GGA-PBEsol predicts that Sr5Zn4Al (P4/mmm) has an elastic stiffness coefficient c33 of 56.53 GPa and an elastic stiffness coefficient c44 of 28.04 GPa.
RPBE gives Al1 O6 Sc3 (#146) an elastic stiffness coefficient c33 of 246.9 GPa, an elastic stiffness coefficient c44 of 83.30 GPa, a Poisson's ratio (Hill) of 0.287, a longitudinal sound velocity vl (polycrystalline) of 8.595 km/s, a polycrystalline transverse sound velocity of 4.700 km/s and a Debye temperature (elastic) of 696.0 K.
r2SCAN meta-GGA gives ordered Ge0.75Si0.25 (#115) an elastic stiffness coefficient c33 of 137.5 GPa, an elastic stiffness coefficient c44 of 71.14 GPa, a Poisson's ratio (Hill) of 0.201, a Vickers hardness (empirical model) of 8.898 GPa, a longitudinal sound velocity vl (polycrystalline) of 5.840 km/s and a polycrystalline transverse sound velocity of 3.575 km/s.
GGA-PBEsol predicts that Sc2O3 (R-3) has an elastic stiffness coefficient c33 of 205.8 GPa, an elastic stiffness coefficient c44 of 68.30 GPa, a Poisson's ratio (Hill) of 0.264, a longitudinal sound velocity vl (polycrystalline) of 8.337 km/s, a polycrystalline transverse sound velocity of 4.720 km/s and a Debye temperature (elastic) of 680.0 K. As measured, Sc2O3 (Ia-3) has a Poisson's ratio of 0.288 (polycrystal, 99.8% dense, ultrasonic pulse-echo), a longitudinal speed of sound of 8.8 km/s (at room temperature, by ultrasonic pulse-echo, on a polycrystal) and a transverse speed of sound of 4.801 km/s (polycrystal, 99.8% dense, ultrasonic pulse-echo).
GGA-PBE predicts that Ga3P2As (P3m1) has an elastic stiffness coefficient c33 of 151.5 GPa, an elastic stiffness coefficient c44 of 42.23 GPa, a Poisson's ratio (Hill) of 0.227, a Vickers hardness (empirical model) of 7.172 GPa, a longitudinal sound velocity vl (polycrystalline) of 5.528 km/s and a polycrystalline transverse sound velocity of 3.286 km/s.
DFT-LDA predicts that MgSiN2 (magnesium silicon nitride) (#160) (fixed MgGeN2 cell) has an elastic stiffness coefficient c33 of 253.2 GPa and an elastic stiffness coefficient c44 of 63.57 GPa.
optB88-vdW predicts that 1T-HfSe2 (P-3m1) has an elastic stiffness coefficient c33 of 37.77 GPa and an elastic stiffness coefficient c44 of 9.78 GPa.
PBE+D4 gives SiC (carborundum) (#166) an elastic stiffness coefficient c33 of 515.6 GPa, an elastic stiffness coefficient c44 of 127.4 GPa, a Poisson's ratio (Hill) of 0.165, a longitudinal sound velocity vl (polycrystalline) of 11.79 km/s, a polycrystalline transverse sound velocity of 7.463 km/s and a Debye temperature (elastic) of 1104 K. Experiment gives SiC (3C, F-43m) a Debye temperature of 1200 K (quoted as acoustic-phonon Debye temperature, approximate). Experiment gives SiC (P63mc) a longitudinal speed of sound of 12.03 km/s (ceramic, pressureless sintered Regular Hexoloy, residual porosity, density 3.152 g/cm3, ultrasonic). Experiment gives SiC (phase not stated) a transverse speed of sound of 7485 m/s (ceramic). Experiment gives SiC (α (mainly 6H), P63mc) a Poisson's ratio of 0.16 (ceramic, pressureless sintered with B, residual graphite, density 3.163 g/cm3, ultrasonic wave speeds).
r2SCAN meta-GGA predicts that ilmenite-type zinc tin trioxide (#148) has an elastic stiffness coefficient c33 of 228.7 GPa and an elastic stiffness coefficient c44 of 29.67 GPa.
PBE+D3(BJ) gives Re1 S1 Se1 (#186) an elastic stiffness coefficient c33 of 65.63 GPa, an elastic stiffness coefficient c44 of 19.84 GPa and a Poisson's ratio (Hill) of 0.249.
r2SCAN+rVV10 gives TiSnS3Se (P3m1) an elastic stiffness coefficient c33 of 32.51 GPa, an elastic stiffness coefficient c44 of 9.86 GPa and a Poisson's ratio (Hill) of 0.234.
GGA-PBEsol predicts that Cu1 Ta1 Zr1 (#107) has an elastic stiffness coefficient c33 of 234.5 GPa, an elastic stiffness coefficient c44 of 54.00 GPa, a Poisson's ratio (Hill) of 0.395, a longitudinal sound velocity vl (polycrystalline) of 4.198 km/s, a polycrystalline transverse sound velocity of 1.748 km/s and a Debye temperature (elastic) of 229.3 K.
PBE+D3 gives ordered In0.5Ga0.5Se (#160) an elastic stiffness coefficient c33 of 35.70 GPa, an elastic stiffness coefficient c44 of 8.93 GPa and a Poisson's ratio (Hill) of 0.267.
GGA-PBE gives rutile SnO2 (P42/mnm) an elastic stiffness coefficient c33 of 347.5 GPa, an elastic stiffness coefficient c44 of 83.76 GPa and a Poisson's ratio (Hill) of 0.278. Experiment gives it a C33 of 449.6 GPa (single crystal), a C44 of 103 GPa (single crystal, ultrasonic pulse superposition) and a Poisson's ratio of 0.29 (single crystal, Voigt-Reuss-Hill average of ultrasonic elastic constants).
WC predicts that InAlPSb (P-4m2) has an elastic stiffness coefficient c33 of 85.41 GPa and an elastic stiffness coefficient c44 of 36.52 GPa.
GGA-PBEsol gives Cu2InGaO4 (P-3m1) an elastic stiffness coefficient c33 of 419.0 GPa, an elastic stiffness coefficient c44 of 22.97 GPa, a Poisson's ratio (Hill) of 0.364, a longitudinal sound velocity vl (polycrystalline) of 5.697 km/s, a polycrystalline transverse sound velocity of 2.637 km/s and a Debye temperature (elastic) of 384.0 K.
GGA-PBE gives stishovite (SiO2) (P42/mnm) an elastic stiffness coefficient c33 of 686.1 GPa, an elastic stiffness coefficient c44 of 223.5 GPa, a Poisson's ratio (Hill) of 0.206, a longitudinal sound velocity vl (polycrystalline) of 11.42 km/s, a polycrystalline transverse sound velocity of 6.944 km/s and a Debye temperature (elastic) of 1135 K. Measurements on it find a C33 of 762 GPa (single crystal, Brillouin scattering), a C44 of 252 GPa (stishovite (rutile structure), 298 K), a Poisson's ratio of 0.217 (stishovite), a longitudinal speed of sound of 11.7 km/s (stishovite, 298 K, isotropic average from elastic moduli), a transverse speed of sound of 7.16 km/s (stishovite, 300 K) and a Debye temperature of 1152 K (stishovite, 298 K).
GGA-PBEsol gives GaAlAs2 (P3m1) an elastic stiffness coefficient c33 of 150.0 GPa, an elastic stiffness coefficient c44 of 32.37 GPa, a Poisson's ratio (Hill) of 0.262, a Vickers hardness (empirical model) of 6.045 GPa, a longitudinal sound velocity vl (polycrystalline) of 5.259 km/s and a polycrystalline transverse sound velocity of 2.988 km/s.
GGA-PBEsol predicts that ZrGeO4 (zirconium orthogermanate) (#119) has an elastic stiffness coefficient c33 of 259.3 GPa, an elastic stiffness coefficient c44 of 38.71 GPa, a Poisson's ratio (Hill) of 0.362, a longitudinal sound velocity vl (polycrystalline) of 7.068 km/s, a polycrystalline transverse sound velocity of 3.284 km/s and a Debye temperature (elastic) of 475.0 K.
GGA-PBE predicts that cadmoselite (cadmium(II) selenide) has an elastic stiffness coefficient c33 of 73.50 GPa, an elastic stiffness coefficient c44 of 12.67 GPa, a Poisson's ratio (Hill) of 0.352, a longitudinal sound velocity vl (polycrystalline) of 3.467 km/s, a polycrystalline transverse sound velocity of 1.658 km/s and a Debye temperature (elastic) of 179.1 K. As measured, CdSe (P63mc) has a C33 of 84.3 GPa (hexagonal, single crystal, 298 K), a C44 of 13.17 GPa (single crystal, 298 K), a Poisson's ratio of 0.37, a longitudinal speed of sound of 3.86 km/s (300 K), a transverse speed of sound of 1.59 km/s and a Debye temperature of 180 K.
GGA-PBE gives ordered Ga0.5Al0.5Sb (#115) an elastic stiffness coefficient c33 of 74.42 GPa, an elastic stiffness coefficient c44 of 36.16 GPa, a Poisson's ratio (Hill) of 0.245, a Vickers hardness (empirical model) of 4.385 GPa, a longitudinal sound velocity vl (polycrystalline) of 4.283 km/s and a polycrystalline transverse sound velocity of 2.490 km/s. Experimentally, Ga0.5Al0.5Sb (alloy, F-43m) has a Knoop hardness of 335 kgf/mm² (polycrystal).
GGA-PBEsol predicts that Li2SbNbO6 (P4/m) has an elastic stiffness coefficient c33 of 447.3 GPa, an elastic stiffness coefficient c44 of 71.15 GPa, a Poisson's ratio (Hill) of 0.236, a longitudinal sound velocity vl (polycrystalline) of 7.712 km/s, a polycrystalline transverse sound velocity of 4.533 km/s and a Debye temperature (elastic) of 668.3 K.
r2SCAN meta-GGA predicts that Te (tellurium) (#152) has an elastic stiffness coefficient c33 of 62.61 GPa, an elastic stiffness coefficient c44 of 25.30 GPa, a Poisson's ratio (Hill) of 0.218, a longitudinal sound velocity vl (polycrystalline) of 2.366 km/s, a polycrystalline transverse sound velocity of 1.420 km/s and a Debye temperature (elastic) of 142.1 K. When Te (P3121) is measured, the C33 is 72.2 GPa (trigonal, adiabatic), the C44 is 31.2 GPa (trigonal, single crystal), the Poisson's ratio is 0.33 (hexagonal), the longitudinal speed of sound is 2610 m/s (hexagonal, 293 K), the transverse speed of sound is 1.41 km/s (polycrystal, 98% dense, ultrasonic pulse-echo) and the Debye temperature is 153 K (trigonal).
DFT-LDA gives Cd2STe (P-4m2) an elastic stiffness coefficient c33 of 65.09 GPa, an elastic stiffness coefficient c44 of 20.34 GPa, a Poisson's ratio (Hill) of 0.365, a longitudinal sound velocity vl (polycrystalline) of 3.664 km/s, a polycrystalline transverse sound velocity of 1.690 km/s and a Debye temperature (elastic) of 185.1 K.